DFT results

NaSnN [P63mc]; HSE06; calculated direct band gap: 2.10 eV
Cs2Sc5SbS10 [Pm, monoclinic]; HSE06; calculated direct band gap: 1.85 eV
HfGeF8 [C2/c, monoclinic]; HSE06; calculated direct band gap: 7.99 eV
BaBi2O6 [P-31m, trigonal]; r2SCANh; calculated direct band gap: 2.81 eV; calculated band-gap energy (incl. SOC): 2.78 eV; volumetric mass density: 6.95 g/cm³; formation energy ΔE_cp relative to the most competing phases: -5 meV/atom [measured: band gap 1.93 eV (PbSb2O6 type), optical gap 1.93 eV (diffuse reflectance)]
RbVS2 [C2/c]; HSE06; calculated direct band gap: 1.80 eV
K3ReH6 [Fm-3m]; r2SCAN+rVV10; calculated direct band gap: 0.51 eV
V5O12 [Imm2]; r2SCAN+U; calculated direct band gap: 1.36 eV
RhTeCl [P63mc, hexagonal]; r2SCAN+D4; calculated direct band gap: 1.61 eV [measured: RhTeCl (Cm): band gap 0.7 eV (295 K, transmission EELS onset)]
Au3ScCl6 [R-3c, rhombohedral]; HSE06; calculated direct band gap: 2.95 eV
InCl [Fm-3m]; HSE06; calculated direct band gap: 2.01 eV
Tl2RaBaO5 [Cc, monoclinic]; r2SCAN; calculated direct band gap: 1.23 eV
TaBO4 (tantalum borate) [I41/amd, tetragonal]; HSE06; calculated direct band gap: 5.30 eV; volumetric mass density: 8.05 g/cm³; formation energy ΔE_cp relative to the most competing phases: -61 meV/atom [measured: density 7.86 g/cm³ (behierite)]